trigonal IrAg2F6 in P-31m by DFT-r2SCAN -> DOS near E_F (about ±0.4 eV) 0.486 states/eV per atom, spin polarization P close to the Fermi level -73.15 %, largest local magnetic moment (spin contribution) 0.531 μB
ScFe4As2 in P42/mnm, (100) surface, 10.4 Å film by DFT-PBEsol -> surface energy 2.04 J/m^2
rhombohedral Hg3CdS2Te2 in R3m, (11-20) face, film thickness 6.6 Å by HISS -> ionization potential 6.04 eV
orthorhombic AlAg5 in Cmmm, (010) face, film thickness 18.1 Å by DFT-PBEsol -> surface energy 1.12 J/m^2
CdI3 in C2, neutral I vacancy (site 1 of 4), 32-atom cell, Cd-rich by SevenNet-0+D3(BJ) (machine-learned potential) (remark: doubtful: it relaxed to a cell whose proportions differ from the given one's by over 8%) -> energy of formation 0.66 eV
tetragonal AgAu4Ba2Si3 in P-4m2, Ag_Au[0] (site 2 of 3), 30-atom host supercell by DFT-HSE06 -> DOS near E_F (about ±0.4 eV) 0.333 states/eV per atom
hexagonal Cd2Pr in P6/mmm by DFT-r2SCAN (remark: doubtful: it relaxed to a cell whose proportions differ from the given one's by over 8%) -> net magnetic moment μ 0.93 Bohr magnetons per atom
alpha-NbO2, Vac_O[0] (site 3 of 4), 48-atom host supercell by DFT-r2SCAN -> average outward relaxation of the first-neighbor shell around the defect -0.139 Å, largest displacement magnitude among host-lattice atoms 0.444 Å
monoclinic Pt3Rh2Ir2Fe2 in Cm by TM (remark: not the ground state) -> net magnetic moment μ 0.74 Bohr magnetons per atom
orthorhombic CdAg2GeS4 in Pna2_1, Zn_Cd, 1 in every 4 substituted by DFT-r2SCAN -> unit-cell parameter a 13.69 Å, b-axis lattice constant 8.034 Å, unit cell dimension c 6.593 Å, average bond length at the dopant site (4 nearest neighbors) 2.354 Å, ΔV_atom/V_atom -1.732 %
monoclinic Al2CaO4 in P2_1/m by DFT-r2SCAN -> atomic volume 10.3 Å³ per atom [experimental value: Al2CaO4 (P21/c): volume = 12.73 Å³/atom (diffraction)]
monoclinic TiHfS2Se2 in P2/m, Al_Ti, 1 in every 4 substituted by DFT (LDA) (remark: doubtful: it includes the strain energy of another functional's geometry) -> energy of substitution 1.78 eV
D0a AlCu3, Au_Al, 1 in every 8 substituted by DFT-r2SCAN -> energy of substitution 0.81 eV
monoclinic Pd5Se in C2/m by DFT-HSE06 (remark: doubtful: it includes the strain energy of another functional's geometry) -> formation energy from the elements -0.22 eV per atom
B35 FeGe by DFT-r2SCAN -> net μ_spin per cell 40.15 μB, largest local magnetic moment (spin contribution) 2.401 μB [experimental value: ordered moment = 1.6 μB (single crystal, for Fe, 4.2 K, single-crystal neutron diffraction)]
tetragonal SnSc2O2 in I4/mmm by DFT-PBEsol -> unit-cell parameter a 3.561 Å, unit cell dimension c 13.11 Å, ρ 4.806 g/cm3, ⟨d_NN⟩ 2.316 Å, minimum nearest-neighbour distance 2.047 Å
rhombohedral Sc2GeSe in R-3m, Vac_Ge[0], 28-site supercell, all Δμ = 0 relative to the elemental phases by DFT (LDA) (remark: doubtful: it includes the strain energy of another functional's geometry) -> energy of formation 2.24 eV
monoclinic Zn2Cd3MgO6 in Pm, Vac_Cd[0] (site 3 of 3), 24-atom host supercell by SCAN+rVV10 -> calculated HOMO-LUMO energy gap ΔE_HL 0.190 eV
rhombohedral Sr3BaO3 in R3m by GW (G0W0 from HSE06) -> calculated E_gap 1.02 eV
Rb2TeBr2Cl2I2 in C2/m by TASK -> hole effective mass (harmonic mean over directions) 1.217 mₑ
TaNi5 in P2/m by SOGGA -> calculated E_gap 0.00 eV
SrCaAg in C2/m, (110) surface, 12.1 Å film by DFT-PBEsol -> DOS near E_F (about ±0.2 eV) 0.779 states/eV per atom
monoclinic Sn5Se5S in C2/m, (100) face, film thickness 12.2 Å by DFT-HSE06 -> calculated E_gap 0.00 eV
monoclinic Pb3MgS4 in C2/m by TASK -> calculated largest energy gap near the Fermi level 0.941 eV, calculated HOMO-LUMO energy gap ΔE_HL 0.941 eV
SrRhGa6 in P4/mmm, neutral Ga vacancy (5-fold site), 32-atom cell by OFR2 -> DOS near E_F (about ±0.4 eV) 0.395 states/eV per atom
Sc3RuPt2 in P4/mmm, (110) surface, 4.6 Å film by optPBE-vdW -> work function 3.92 eV
HfPt3Se8 in P-3m1 by SOGGA -> DOS near E_F (about ±0.4 eV) 0.214 states/eV per atom
rhombohedral Al3Ga3In2N8 in R3m by DFT-HSE06 -> calculated largest energy gap near the Fermi level 2.780 eV, calculated HOMO-LUMO energy gap ΔE_HL 2.780 eV
MgMn2O8, W substituting for Mn in a sheet, 1 in 6 by DFT-PBEsol -> energy of substitution -1.47 eV
orthorhombic SiSe in Cmc2_1, 2D sheet, 3 monolayers by DFT (LDA) -> electron band mass 0.37 mₑ
orthorhombic Pt5Co in Cmmm, (100) face, film thickness 7.7 Å by DFT-r2SCAN -> surface energy 2.15 J/m^2
Y2CuSe in P21/m by HISS -> DOS near E_F (about ±0.4 eV) 0.448 states/eV per atom